DFT results

* A15 Mo3Ga (space group Pm-3n): LDA average volume per atom 14.5 Å^3/atom [experiment: volume = 15.06 Å³/atom (65 K, diffraction)]
* CoPtIrAl₃ (space group P4mm): PET-OMat-S (machine-learned potential) average volume per atom 13.4 Å^3/atom
* fluorite-type LuH₂ (space group Fm3̄m): MACE-MPA-0 (machine-learned potential) average volume per atom 10.5 Å^3/atom [experiment: volume = 10.62 Å³/atom (diffraction)]
* InAuAgSn (space group P3m1): PET-MAD-S 1.6 (machine-learned potential) average volume per atom 22.9 Å^3/atom
* WC-type MoC, at a pressure of 5 GPa: CHGNet 0.3.0 (machine-learned potential) average volume per atom 10.3 Å^3/atom
* B2 TiRu (space group Pm-3m): MACE-MPA-0 (machine-learned potential) average volume per atom 14.6 Å^3/atom [experiment: volume = 14.42 Å³/atom (diffraction)]
* zinc blende GaAs: PBEsol average volume per atom 23.0 Å^3/atom [experiment: volume = 22.59 Å³/atom (diffraction)]
* BN (space group F-43m), at 5 GPa: PET-OMAD-S (machine-learned potential) average volume per atom 5.8 Å^3/atom [experiment: BN (F-43m) at ambient pressure: volume = 5.91 Å³/atom (diffraction)]
* MoSi2-type AlAu₂ (space group I4/mmm): CHGNet 0.3.0 (machine-learned potential) (remark: doubtful: it relaxed to a cell whose proportions differ from the given one's by over 8%) average volume per atom 17.5 Å^3/atom
* ZnInAlO₄ (space group R3m): PBE+D4+U average volume per atom 11.2 Å^3/atom
* BaLi₅ (space group P6/mmm): PBEsol average volume per atom 28.1 Å^3/atom
* Al3AsSb2 (space group I-4m2): PW91 average volume per atom 28.2 Å^3/atom
* In₂BAsSb₂ (space group I4̄m2): r2SCAN average volume per atom 26.9 Å^3/atom
* Pt (space group Fm-3m), at 10 GPa: GFN1-xTB (tight binding) average volume per atom 16.5 Å^3/atom [experiment: Pt (Fm-3m) at ambient pressure: volume = 15.09 Å³/atom (diffraction)]
* hexagonal NiTe: PBEsol average volume per atom 17.7 Å^3/atom [experiment: volume = 18.15 Å³/atom (diffraction)]
* B1 CaSe, +1.2% equibiaxial strain in (001): PBEsol average volume per atom 25.7 Å^3/atom
* hexagonal close-packed Re, -1.2% equibiaxial strain in (0001): PET-MAD-S 1.6 (machine-learned potential) average volume per atom 14.5 Å^3/atom [experiment: unstrained Re (P63/mmc): volume = 14.71 Å³/atom (diffraction)]
* A-La₂O₃: PET-MAD-S 1.6 (machine-learned potential) average volume per atom 16.3 Å^3/atom [experiment: La2O3 (Ia-3): volume = 18.62 Å³/atom (diffraction)]
* C54 TiSi2 (space group Fddd): LDA average volume per atom 13.5 Å^3/atom [experiment: volume = 14.14 Å³/atom (diffraction)]
* ordered Ta₀.₅Nb₀.₅C (space group P6̄m2): PET-MAD-S 1.6 (machine-learned potential) average volume per atom 13.1 Å^3/atom
* Zr₂Ir (space group I4/mcm): LDA average volume per atom 19.2 Å^3/atom
* rutile SnO2 (space group P42/mnm), +2.25% biaxial strain in the (001) plane: PET-MAD-S 1.6 (machine-learned potential) average volume per atom 12.5 Å^3/atom [experiment: unstrained SnO2 (P42/mnm): volume = 11.91 Å³/atom (diffraction)]
* rock salt NaCl, at a pressure of 4 GPa: PBEsol average volume per atom 19.5 Å^3/atom [experiment: NaCl (Fm-3m) at ambient pressure: volume = 22.19 Å³/atom (diffraction)]
* sphalerite ZnTe: PBEsol average volume per atom 27.9 Å^3/atom [experiment: volume = 28.22 Å³/atom (diffraction)]
* Ti₂InB (space group P6₃/mmc): r2SCAN average volume per atom 16.2 Å^3/atom
* rock salt NaI: PET-OMAD-S (machine-learned potential) average volume per atom 32.9 Å^3/atom [experiment: volume = 33.90 Å³/atom (diffraction)]
* Sc3RhAu2 (space group P-3m1): PET-OMAD-S (machine-learned potential) average volume per atom 18.0 Å^3/atom
* rhombohedral AlF₃, at a pressure of 5 GPa: PET-MAD-S 1.6+D3(BJ) (machine-learned potential) average volume per atom 9.5 Å^3/atom [experiment: AlF3 (R-3c) at ambient pressure: volume = 10.92 Å³/atom (diffraction)]
* CsCl-type CaPd (space group Pm3̄m): PBEsol average volume per atom 20.9 Å^3/atom
* hexagonal ZnS, +2.4% uniaxial strain parallel to [0001]: PBEsol average volume per atom 19.4 Å^3/atom [experiment: unstrained ZnS (P63mc): volume = 19.81 Å³/atom (diffraction)]
* Nb₂C (space group P3̄m1): PBE average volume per atom 14.3 Å^3/atom
* NiAgCu₂ (space group I4/mmm): PBEsol average volume per atom 12.4 Å^3/atom